DFT results

We ran PBE0 on PrH2 (Fm-3m) and found that its a is 5.547 Å. Experimentally, it has a = 5.515 Å (face-centred cubic).
When cubic TiSrO3 (Pm-3m) is calculated with PBE0, the a is 3.894 Å. As measured, it has a = 3.905 Å.
We ran r²SCAN on Os4LaSb12 (Im-3) and found that its a is 9.371 Å. In the lab, it shows a = 9.303 Å (filled skutterudite).
When zinc-blende BSb is calculated with PBEsol, the a is 5.222 Å.
When CeB4 (P4/mbm) is calculated with PBEsol, the a is 7.129 Å and the lattice parameter c is 4.041 Å. Measurements on it find a = 7.203, c = 4.101 Å (diffraction).
When BaCuSF (P4/nmm) is calculated with PBE+D3, the a is 4.063 Å and the lattice parameter c is 9.009 Å. In experiments on BaCuSF (P4/nmm), a = 4.123, c = 9.033 Å.
When Nb2K3AsSe11 (Cc) is calculated with HSEsol, the a is 14.853 Å, the cell parameter along the b axis is 13.003 Å, the lattice parameter c is 9.849 Å and the angle between the a and c axes is 99.79 °.
We ran optB86b-vdW on D024 Pd3Hf and found that its a is 5.618 Å and its lattice parameter c is 9.217 Å. Experimentally, it has a = 5.595, c = 9.192 Å (DO24).